Calculated properties

SrGa2 (P6/mmm) was studied in DFT-PBEsol, where its D(E) averaged from about 0.2 eV below to about 0.2 eV above E_F equals 0.452 states/eV per atom and its avg. Fermi velocity v_F equals 5.515 10⁵ m/s. Within DFT-PBE, tetragonal K2LiInCl6 (P4/mmm) is found to have a calculated VBM–CBM gap of 1.35 eV. trigonal InGa5As6 (P3m1) was studied in DFT-r2SCAN, where its lowest Γ-point phonon frequency excluding acoustic modes (imaginary reported as negative) equals 35.54 1/cm. corundum-type Mg4Ta2O9 (P-3c1) was studied in DFT-r2SCAN, where its V/N equals 10.7 Å³ per atom. Experiment gives it a volume of 10.82 Å³/atom (diffraction). Li2ZrF6 (P-31m) (+1% biaxial strain in the (0001) plane) was studied in DFT (LDA), where its calculated E_g (direct) equals 6.882 eV. Within SevenNet-0 (machine-learned potential), trigonal Hf3Mo3C2N4 (P-3m1) (at 10 GPa) is found to have a V/N of 11.0 Å³ per atom. fluorite-type PtGa2 was studied in r2SCAN+SOC, where its D(E) averaged from about 0.2 eV below to about 0.2 eV above E_F equals 0.351 states/eV per atom and its avg. Fermi velocity v_F equals 10.93 10⁵ m/s. Within DFT-PBE, orthorhombic Pt2GeSi (Pmc2_1) (under uniaxial strain of -1.5% in the [010] direction) is found to have a unit-cell parameter a of 3.715 Å, a lattice parameter b of 6.006 Å, a c of 5.767 Å, a volumetric mass density of 12.67 g/cc, an average distance from each atom to its closest neighbor of 2.449 Å and a shortest bond length from Ge to its first coordination sphere of 2.519 Å. Cs2MnCo2O4 (Cc) was studied in PBE+U, where its unit-cell parameter a equals 16.03 Å, its lattice parameter b equals 6.719 Å, its c equals 6.027 Å and its β (conventional cell) equals 101.4 °. Within PW91, rhombohedral AgZn3SbO6 (R-3c) (remark: doubtful: it includes the strain energy of another functional's geometry) is found to have an E_form of -1.07 eV per atom. rhombohedral IrV3O6 (R3m) was studied in DFT-PBE (remark: doubtful), where its D(E) averaged from about 0.2 eV below to about 0.2 eV above E_F equals 0.556 states/eV per atom. hexagonal boron nitride (under uniaxial strain of -0.8% in the [1-100] direction) was studied in rev-vdW-DF2 (remark: doubtful), where its hole effective mass m_h* harmonically averaged over directions equals 1.143 m_e.